First-principles data

Formula; Symmetry; System; Theory; Remark; ion-clamped dielectric constant; measured
galena (lead sulfide); No. 225; -; revPBE; -; 14.6; electronic permittivity 18.4 (NaCl type, 77 K)
cristobalite-type boron phosphate; -; with r2SCAN cell and atomic positions; r2SCAN with independent particles and HSE06's gap; -; 2.48; electronic permittivity 2.7 (tetragonal I-4, single crystal, in the basal plane, 300 K, FTIR reflectivity)
chalcopyrite zinc silicon arsenide; -; with r2SCAN cell and atomic positions; r2SCAN with independent particles and HSE06's gap; -; 10.4; electronic permittivity 10.308 (in the basal plane)
perovskite rubidium manganese fluoride; No. 221; structure relaxed with r2SCAN+D4; HSE; on the structure from r²SCAN+D4; 2.27; electronic permittivity 2.1 (300 K, infrared reflectivity)
rock-salt nickel oxide; -; -; RPBE; -; 14.9; electronic permittivity 5.43
malayaite (CaSnSiO5); -; -; HSEsol; -; 3.12; -
LiMnPO4; Pnma; on the r2SCAN+U structure; HSE; on the structure from r²SCAN+U; 2.79; -
Ca4GdO(BO3)3; Cm; -; RPBE; -; 3.17; -